When GdSi [Pnma] is calculated with BLYP, the formation energy is -0.7 eV/atom.
When NaCl-type YbS is calculated with rev-vdW-DF2 (remark: the same as its TO mode, since it is a metal in this method), the LO phonon at Γ is 230 cm⁻¹. When YbS (Fm-3m) is measured, the zone-centre LO phonon is 272 cm⁻¹ (IR).
When BaMn2Sb2 [I4/mmm] is calculated with HSEsol, the lattice constant a is 4.411 Å and the lattice constant c is 14.285 Å. Experimentally, it has a = 4.39, c = 14.28 Å (single crystal, 6 K, single-crystal neutron diffraction).
When perovskite LaInO3 is calculated with LDA, the volume is 14 Å³/atom. Experiment gives it a volume of 13.97 Å³/atom (295 K, diffraction).